First-principles data

## germanium dioxide(001) (space group I41/amd, #141), d_slab = 9.1 Å
DFT (PBEsol) results
workfunction: 6.66 eV
measured: GeO2 (rutile, P42/mnm): work function 5.5 eV

## WMo2Se6 (space group Cm, #8)
PBE+D3(BJ) results
mean spacing of neighbouring layers: 6.345 Å

## WPtPd(100) (space group Imm2, #44), d_slab = 6.9 Å
rev-vdW-DF2 results
theoretical energy gap: 0.00 eV

## ordered AlSb0.5As0.5 (space group P-4m2, #115), V_Sb^{0} center, 32-atom simulation cell, with respect to the elemental phases
r2SCAN meta-GGA results
remark: doubtful: it includes the strain energy of another functional's geometry
energy of formation: 3.37 eV

## RuIrGeSi(110) (space group P4mm, #99), d_slab = 10.3 Å
SevenNet-0 (machine-learned potential) results
specific surface energy: 0.97 J m-2

## tantalum pentoxide (space group C2/m, #12)
r2SCAN meta-GGA results
cell length a: 8.441 Å
cell length b: 6.801 Å
lattice parameter c: 5.556 Å
interaxial angle β in the conventional cell: 129.8 °

## ScInN2 (space group C2)
DFT (PBE) results
average distance from In to its 6 nearest neighbors: 2.339 Å

## Mg2ZnO3 (space group P-6m2, #187), Cu_Mg center (site 2 of 3), doped with 25% copper
r2SCAN meta-GGA results
cell length a: 3.496 Å
lattice parameter c: 12.56 Å
mean distance between the dopant and its 5 nearest neighbours: 2.035 Å
atomic volume change ΔΩ/Ω_0: -0.038 %

## Cu3Sn(100) (space group Pmmn, #59), d_slab = 6.5 Å
DFT-LDA results
near-Fermi-level density of states (DOS, window half-width ≈ 0.2 eV): 0.434 states/eV per atom

## Ag3Cd (space group P63/mmc, #194), V_Ag^{0} center, 24 atoms/cell
DFT-LDA results
remark: doubtful
near-Fermi-level density of states (DOS, window half-width ≈ 0.4 eV): 0.328 states/eV per atom

## LuCuNI(11-20) (space group P3m1, #156), d_slab = 3.7 Å
DFT (PBEsol) results
theoretical E_g (direct): 1.754 eV

## HfTiN (space group Cmmm)
DFT (PBEsol) results
remark: without LO-TO splitting
maximum zone-center phonon frequency (no LO-TO splitting): 617 cm⁻¹

## Ta3NbAs4O20 (space group Pm, #6)
SevenNet-0+D3(BJ) (machine-learned potential) results
formation energy: -2.01 eV/atom

## Mg3HgO4 (space group Cmmm), neutral Hg vacancy, 32-atom cell
HSEsol results
theoretical widest band gap in the vicinity of the Fermi level: 1.697 eV
theoretical E_gap (HOMO-LUMO): 0.224 eV
net μ_spin per cell: 2 Bohr magnetons
highest spin magnetic moment among all atomic sites: 0.227 Bohr magnetons

## full-Heusler LiPd2Ge
r²SCAN+D3(BJ) results
near-Fermi-level density of states (DOS, window half-width ≈ 0.4 eV): 0.408 states/eV per atom

## In3AlP3Sb (space group R3m, #160), V_Sb^{0} center, 32 atoms/cell
DFT (PBEsol) results
remark: doubtful
net μ_spin per cell: 0.494 Bohr magnetons
highest spin magnetic moment among all atomic sites: 0.050 Bohr magnetons

## ordered In0.8Al0.2P (space group I-4, #82), As_P center (next to 4 In), 1 of 15 replaced
HSE06@PBE results
theoretical widest band gap in the vicinity of the Fermi level: 1.758 eV
theoretical E_gap (HOMO-LUMO): 1.758 eV
measured: In0.8Al0.2P (P63mc): band gap 1.8 eV (nanostructure, 300 K, broad cathodoluminescence peak assigned to the shell)

## Ag2TlInI4 (space group I422, #97)
r2SCAN meta-GGA results
remark: doubtful: it includes the strain energy of another functional's geometry
formation energy: -0.57 eV/atom

## Ga3As2Bi(100) (space group I-4m2, #119), d_slab = 6.3 Å
DFT-LDA results
workfunction: 4.70 eV

## L10 MnGa (space group P4/mmm, #123), ε_biaxial = +1.5%, strain plane (001)
DFT (PBEsol) results
near-Fermi-level density of states (DOS, window half-width ≈ 0.4 eV): 0.533 states/eV per atom
electron spin polarization in an energy window around E_F: -35.38 %
highest spin magnetic moment among all atomic sites: 2.361 Bohr magnetons

## gallium selenide, nanosheet
LAK results
VBM depth below vacuum: 6.18 eV

## ordered Ga0.5Al0.5N, (11-20) surface slab, ca. 8 Å thick, outermost gallium exchanged for boron
DFT (PBEsol) results
theoretical E_g (direct): 2.223 eV

## Cd2SnGeO6 (space group R3, #146)
HSE06@PBE results
theoretical energy gap: 2.45 eV

## tantalum digermanide(0001) (space group P6222, #180), d_slab = 9.1 Å
DFT (PBE) results
mean nearest-neighbor separation: 2.618 Å
slab thickness d between the centres of the outermost atoms: 7.290 Å
shortest interatomic distance d_min: 2.568 Å

## tantalum nitride, (10-10) surface slab, ca. 8 Å thick, outermost tantalum exchanged for niobium
DFT (PBE) results
mean nearest-neighbor separation: 2.094 Å
z_max − z_min of the atomic positions: 5.645 Å
nearest-neighbor distance between a substituted site and the rest of the film: 2.077 Å

## LaEuV2O8 (space group I-4m2, #119)
DFT (PBEsol) results
average volume per atom: 14.4 Å³ per atom

## SnGe (space group P-3m1), (10-10) surface, 7.6 Å film, hydrogen-capped
DFT (PBE) results
remark: doubtful
near-Fermi-level density of states (DOS, window half-width ≈ 0.2 eV): 0.049 states/eV per atom

## Ag3Pb (space group Fm-3m)
DFT (PBE) results
near-Fermi-level density of states (DOS, window half-width ≈ 0.4 eV): 0.248 states/eV per atom
maximum zone-centre phonon frequency ω_max of the modelled cell: 105.5 cm⁻¹

## defect chalcopyrite manganese thiogallate, V_Ga^{0} center (site 1 of 2), 35-atom simulation cell, with respect to the elemental phases
DFT (PBEsol) results
energy of formation: 3.65 eV

## Mg3Zn4S6Se (space group P1), neutral Zn vacancy (site 1 of 4), 28-atom cell, from the pure elements
DFT (PBE) results
remark: doubtful: it includes the strain energy of another functional's geometry
energy of formation: 4.28 eV

## MgHgZnS3(11-20) (space group P3m1, #156), d_slab = 4.0 Å
HSE06@PBE results
theoretical energy gap: 3.85 eV

## Zr2AlP (space group Pmn21)
r2SCAN meta-GGA results
theoretical energy gap: 0.00 eV